First-principles data

Crystal; Space group; Functional; Heat of formation [eV per atom]; experimental value
Fr2PbBi2; C2/m, No. 12; r2SCAN+rVV10; -0.39; -
K2NaCo(NO2)6; Fm-3, No. 202; r2SCAN+U; -0.85; -
RbYS4; P4/nbm, No. 125; r²SCAN; -1.43; -
Zr2PN; P63/mmc, No. 194; r²SCAN; -1.65; -
beta-Sb2Te3; C2/m, No. 12; r2SCAN+rVV10; -0.05; Sb2Te3 (R-3m): formation enthalpy -59.05 kJ/mol (powder, 298 K, EMF with glycerol electrolyte)
SrHf2N3; Immm, No. 71; r²SCAN; -1.68; -
Ca2AgAu3Sn4; P-4m2; r²SCAN; -0.46; -
Cr2Ge2O7; C2/m, No. 12; r2SCAN+U; -2.01; -